Computed values

Crystal & Space group & Case & Theory & Remark & Result & experiment \\
\hline
Ag$_{2}$CdSiTe$_{2}$S$_{2}$ & C2, No. 5 & - & r²SCAN+rVV10 & - & volume 25.9 Å³ per atom & - \\
Nb4FeP & I422 & - & DFT (r2SCAN) & - & bulk modulus 194 GPa & - \\
B20 NiSi & - & - & DFT (r2SCAN) & - & net magnetic moment 0.00 μB per atom & - \\
SrSn$_{3}$Se$_{4}$ & R3m, No. 160 & - & hybrid DFT (HSE06) & - & computed band gap 0.41 eV & - \\
pyrochlore Bi$_{2}$Ti$_{2}$O$_{7}$ & - & - & hybrid DFT (HSE06) & - & net magnetic moment 0.00 μB per atom & - \\
Sr$_{2}$Cu$_{2}$ZrSe$_{5}$ & C2/m, No. 12 & - & r²SCAN+rVV10 & - & bulk modulus 56 GPa & - \\
SiS2 & P21/c & - & hybrid DFT (HSE06) & - & computed least direct gap 4.29 eV & - \\
CuCdAlS$_{3}$ & C222$_{1}$, No. 20 & - & DFT (r2SCAN) & - & electron mass in the lightest direction 0.22 mₑ; electron mass in the heaviest direction 0.24 mₑ; electrons' distance to the next band at their edge 1.13 eV; electrons' least distance to the next band, among the states near their edge 1.05 eV; distance from the electrons' edge to the other spin's 0.00 eV; hole mass in the lightest direction 2.01 mₑ & - \\
RuW$_{7}$S$_{16}$ & Amm2, No. 38 & - & rev-vdW-DF2 & - & net magnetic moment 0.00 μB per atom & - \\
NdPa$_{2}$O$_{6}$ & Immm, No. 71 & - & hybrid DFT (HSE06) & 4f moments left out & largest atomic moment 0.75 μB; magnetisation 0.00 T; lead of parallel spins over the best other order -35 meV per magnetic atom & - \\
CuNi$_{2}$O$_{4}$(001) surface & C2/m, No. 12 & - & DFT (r2SCAN) & - & work function 5.96 eV & - \\
Pb11BeSn4Te16 & P1 & - & HSEsol & without spin-orbit coupling & computed band gap 0.37 eV & - \\
Ba$_{3}$Al$_{3}$N$_{5}$ & P$\bar{1}$, No. 2 & - & hybrid DFT (HSE06) & - & computed least direct gap 2.94 eV; computed band gap with spin-orbit coupling 2.80 eV & - \\
Mo$_{16}$FeNi$_{31}$ & Fmm2, No. 42 & - & DFT (PBEsol) & - & formation energy -0.10 eV per atom & - \\
MgIn$_{2}$GeN$_{4}$ & I$\bar{4}$2m, No. 121 & - & optB86b-vdW & - & volume 13.8 Å³ per atom & - \\
defect stannite ZnGa$_{2}$Se$_{4}$ & I$\bar{4}$2m, No. 121 & - & DFT (r2SCAN) & - & bulk modulus 46 GPa & bulk modulus 47 GPa (defect stannite, powder, 300 K, high-pressure X-ray diffraction) \\
Cd7Ga8SnP8S8 & P1 & - & r²SCANh & - & net magnetic moment 0.00 μB per atom & - \\
Na$_{2}$Sn$_{2}$Se$_{3}$ & P2$_{1}$/c, No. 14 & - & hybrid DFT (HSE06) & - & computed band gap 1.53 eV & - \\
Mg$_{2}$O(SO$_{4}$) & C2/m, No. 12 & - & r²SCAN+rVV10 & - & volume 12.4 Å³ per atom & - \\
KGe$_{2}$N$_{3}$(110) surface & Cmc2$_{1}$, No. 36 & - & band alignment in G0W0 (on r²SCAN's bands) & - & ionisation energy by G0W0 at the most stable face 4.76 eV; electron affinity by G0W0 1.09 eV & - \\
Ba3Zr2O7 & I4/mmm & interstitial Cl & DFT (r2SCAN) & - & change of the cell's net moment with one Cl atom added 1 μB & - \\
TmCu2Si2 & I4/mmm & - & DFT (r2SCAN) & 4f moments left out & net magnetic moment 0.00 μB per atom & - \\
Th$_{5}$Os$_{2}$ & C2/c, No. 15 & - & r²SCAN+rVV10 & - & density 13.10 g/cm³; energy above competing phases 56 meV/atom; cohesive energy 7.24 eV/atom; states at Fermi level 1.02 per eV per atom & - \\
γ-Fe$_{2}$SiO$_{4}$ & Fd$\bar{3}$m, No. 227 & - & r²SCAN+U & - & formation energy -2.19 eV per atom & formation enthalpy -1472 kJ/mol, or -2.179 eV/atom (298.15 K) \\